Computed values

tetragonal Mn$_8$Zn$_3$NiO$_{16}$ (space group P$\bar{4}$m2) was studied in r2SCAN meta-GGA, where its net magnetic moment μ equals 0.1 Bohr magnetons per atom.
Within SOGGA, HfNiSiAs (space group P4/nmm) is found to have a net magnetic moment μ of 0.0 Bohr magnetons per atom.
Within DFT (PBEsol), tetragonal AlFe$_3$Nb$_2$ (space group P4/mmm) is found to have a net magnetic moment μ of 0.2 Bohr magnetons per atom.
orthorhombic ZnNiCoO$_4$ (space group Imma) (at a pressure of 2.5 GPa) was studied in HSE06 hybrid DFT, where its net magnetic moment μ equals 0.1 Bohr magnetons per atom.
Measurements on NiPtFeCo (alloy, Fm-3m) find a saturation moment per atom of 1.452 μB (50 K, isothermal magnetization). Within rSCAN, tetragonal NiPtFeCo (space group P4mm) is found to have a net magnetic moment μ of 1.6 Bohr magnetons per atom.
Within vdW-DF-cx, tetragonal SnAlFe (space group I4mm) is found to have a net magnetic moment μ of 0.3 Bohr magnetons per atom.
Within r2SCAN meta-GGA, tetragonal AlNi$_5$Mn (space group P4/mmm) (remark: not the ground state) is found to have a net magnetic moment μ of 0.1 Bohr magnetons per atom.
Tl2MnSiS4 (space group I-42m) was studied in HISS, where its net magnetic moment μ equals 0.0 Bohr magnetons per atom.
Measurements on unstrained Ni3Al (Pm-3m) find a saturation moment per atom of 0.0563 μB (magnetization measurement). Within vdW-DF2, gamma′-Ni3Al (space group Pm-3m) (+0.8% uniaxial strain along [111]) is found to have a net magnetic moment μ of 0.2 Bohr magnetons per atom.
cubic Ag1 F3 Mn1 (space group Pm-3m) was studied in DFT (PBEsol), where its net magnetic moment μ equals 1.0 Bohr magnetons per atom.
Fe2Ru9Au (space group P4/mmm) was studied in rMS-RPBEl, where its net magnetic moment μ equals 0.1 Bohr magnetons per atom.
Within OFR2, tetragonal CoIr (space group I4$_1$/amd) is found to have a net magnetic moment μ of 0.5 Bohr magnetons per atom.